How well do first-principles methods describe cotunnite PbCl2 (Pnma)?

### Volume
| source | value | notes |
|---|---|---|
| PBEsol | 26.06 Å³/atom | calculated |
| PET-OMAD-S (machine-learned potential) | 26.06 Å³/atom | calculated |
| r²SCAN | 27.13 Å³/atom | calculated |
| PBE | 28.22 Å³/atom | calculated |
| PET-MAD-S 1.6 (machine-learned potential) | 27.41 Å³/atom | calculated |
| HSE06 | 28.34 Å³/atom | calculated |
| expt. | 25.91 Å³/atom | diffraction |

### Band gap
| source | value | notes |
|---|---|---|
| r²SCAN | 3.51 eV | calculated |
| TPSS | 3.32 eV | calculated |
| LDA | 2.91 eV | calculated |
| evGW0@PBEsol | 4.43 eV | calculated |
| HSE06 | 4.14 eV | calculated |
| PBE | 3.75 eV | calculated |
| TASK | 4.77 eV | calculated |
| PBEsol | 2.90 eV | calculated |
| GW (G0W0 from r²SCAN) | 4.50 eV | calculated |
| expt. | 4.86 eV | probably a direct gap, at an unstated temperature, from optical spectra, on microcrystals embedded in NaCl |
| expt. | 4.88 eV | orthorhombic, 298 K |

### Formation energy
| source | value | notes |
|---|---|---|
| r²SCAN | -1.372 eV/atom | calculated |
| PET-OMAD-S (machine-learned potential) | -1.174 eV/atom | calculated |
| PBE | -1.197 eV/atom | calculated |
| PET-MAD-S 1.6 (machine-learned potential) | -1.401 eV/atom | calculated |
| PBEsol | -1.183 eV/atom | calculated |
| HSE06 | -1.199 eV/atom | calculated |
| expt. | -359.4 kJ/mol, or -1.242 eV/atom | formation enthalpy, 298 K |
| expt. | -359 kJ/mol, or -1.24 eV/atom | formation enthalpy, standard enthalpy quoted from a thermochemical table |
| expt. | -359.1 kJ/mol, or -1.241 eV/atom | formation enthalpy, C23, 298 K |

### Cohesive energy
| source | value | notes |
|---|---|---|
| PBE | 3.13 eV/atom | calculated |
| expt. | 797.8 kJ/mol, or 2.756 eV per atom | standard enthalpy of atomisation at 298 K |
| expt. | 2.7 eV per atom | - |
| expt. | 191.2 kcal/mol, or 2.764 eV per atom | experimental atomization energy per formula unit |

### Density
| source | value | notes |
|---|---|---|
| HSE06 | 5.431 g/cm³ | calculated |
| PBE | 5.45 g/cm³ | calculated |
| expt. | 5.8053 g/cm³ | 288 K |
| expt. | 5.85 g/cm³ | 293 K |
| expt. | 5.909 g/cm³ | orthorhombic, 277 K |
| expt. | 5.8 g/cm³ | cotunnite, 298 K |